[SevenNet-0 (machine-learned potential)] YScIn in P3m1, (2+2) SL: θD from elastic constants = 148.5 K
[SevenNet-l3i5 (machine-learned potential)] cubic SrTiO₃ in Pm-3m: average volume per atom = 12 Å³ per atom [experiment: volume 11.85 Å³/atom (diffraction)]
[r2SCAN+rVV10] WMoSe₂S₂ in P-6m2, (2+2) SL: ΔHf = -0.9 eV atom⁻¹
[LDA] TiReS2TeSe in P3m1, 2 + 2 superlattice: calculated band gap = 0.0 eV
[r²SCAN] half-Heusler MnCoSb in F-43m (remark: doubtful): magnetic moment = 1.0 Bohr magnetons per atom [experiment: saturation moment per atom 1.33 μB (C1b)]
[rev-vdW-DF2] galena (PbS) in Fm-3m: ρ = 7.492 g/cm^3, avg. NN distance rNN = 2.982 Å, cell length a = 5.964 Å, average distance between Pb and its 3 nearest neighbours = 2.982 Å [experiment: density 7.6 g/cm³ (rock salt, 300 K), a = 5.94 Å (cubic)]
[GGA-PBEsol] Al₃Sn in I4/mmm: ΔHf = 0.1 eV atom⁻¹
[GGA-PBEsol] CsSnClIBr in Pmmm, (2+2) SL: electron effective mass = 0.90 mₑ